Calculated properties

| crystal | symmetry | case | theory | remark | result | experimental value |
|---|---|---|---|---|---|---|
| CaPd3O4 | Pm-3n, no. 223 | H_O center, 1/16 substitution | SevenNet-l3i5 (machine-learned potential) | - | substitution energy 2.16 eV | - |
| body-centered cubic vanadium | - | neutral vanadium interstitial, 32-atom simulation cell | DFT (PBEsol) | - | density of states within about 0.4 eV of the Fermi level 1.318 states/eV per atom | - |
| (11-20) ZnHfO3 surface | R3c, no. 161 | film 7.9 angstroms in thickness | PET-OMat-S (machine-learned potential) | - | surface energy 1.20 J/m2 | - |
| Na3PaF8 | I4/mmm | Cd substituting for Na (site 1 of 2), 1 in 6 | DFT (PBEsol) | doubtful | substitution energy 3.32 eV | - |
| carobbiite (potassium fluoride) | - | (001) surface, film 13.6 angstroms in thickness | HSE06@PBE | - | calculated band gap 7.11 eV | bulk KF (rock-salt, Fm-3m): band gap 11.0 eV (approximate) |
| monoclinic indium monoselenide | - | 2D form, 4 layers thick | PBE+D3 | - | hole mass (harmonic mean over directions) 0.925 m_e | - |
| Au2Ag | - | (0001)-oriented slab, t_film ≈ 14 Å, surface ∥ parent {111}_cubic | DFT-LDA | - | density of states within about 0.2 eV of the Fermi level 0.266 states/eV per atom | - |
| PbSb2O6-type strontium metaantimonate | P-31m, no. 162 | - | DFT (PBE) | - | volume 15.0 Å³/atom | volume 14.35 Å³/atom (294 K, diffraction) |